Calculated properties

| Crystal | Space group | System | Method | Remark | Cell volume per atom [Å³ per atom] | experiment |
|---|---|---|---|---|---|---|
| Nb-Cr compound NbCr3 | Immm | - | DFT-PBEsol | - | 12.8 | - |
| TaNbAsBi | Pc | - | PET-OMAD-S (machine-learned potential) | - | 19.8 | - |
| PtS3Se3Sn2 | P1 | - | r2SCAN+rVV10 | - | 23.7 | - |
| LaY2NC2 | P-3m1 | +1% biaxial strain in the (0001) plane | DFT-r2SCAN | - | 17.3 | - |
| ordered BaTe0.25Se0.75 | R-3m | - | DFT-PBEsol | - | 36.7 | - |
| Hf-Ta-Cu compound HfTaCu | P4/mmm | - | r2SCAN+rVV10 | - | 17.2 | - |
| V-Ru compound V3Ru | Pm-3n | - | DFT-HSE06 | - | 13.1 | - |
| chalcopyrite copper aluminium ditelluride | - | -3% equibiaxial strain in (100) | DFT-PBEsol | - | 26.1 | - |
| BS (boron monosulfide) | P-3m1 | - | PBEsol+D3(BJ) | - | 13.0 | - |
| potassium gallium telluride KGaTe2 | I4/mcm | - | DFT-r2SCAN | - | 32.6 | - |
| Pb3CdTe4 | Pmmm | -2% biaxial strain in the (001) plane | DFT-HSE06 | - | 32.1 | - |
| PdTe (palladium monotelluride) | Cmcm | - | DFT-HSE06 | - | 21.4 | PdTe (P63/mmc): volume = 21.17 Å³/atom (diffraction) |
| Co3RhFe2Ga2 | Fmmm | - | DFT-HSE06 | - | 12.6 | - |
| YCuIn | P-62m | - | HISS | - | 21.2 | - |
| AgOTe | P1 | -3% equibiaxial strain in (001) | r2SCAN-L | - | 20.2 | - |
| Ba-Ca-Zn-Al compound BaCaZn2Al2 | P-3m1 | - | HSEsol | - | 24.7 | - |
| NiWO4 (nickel tungsten oxide) | P2/c | - | DFT-PBEsol | not the ground state | 10.4 | volume = 10.65 Å³/atom (diffraction) |
| ordered In0.5Al0.5N | Pmm2 | - | MS1 | - | 12.9 | - |
| CaCuZn | Imma | - | DFT-PBEsol | - | 17.8 | - |
| Hg4SSeTe2 | P3m1 | - | DFT-r2SCAN | - | 31.6 | - |
| CCa2Ge2Os2 | C2/m | - | DFT-HSE06 | - | 18.1 | - |
| CuN2P | I-42d | +2.4% uniaxial strain parallel to [001] | AM05 | - | 9.6 | - |
| zirconium tantalum iridium silicide ZrTaIrSi2 | F222 | - | DFT-PBEsol | - | 16.4 | - |
| SrIrRhO6 | P312 | - | AM05 | - | 13.8 | - |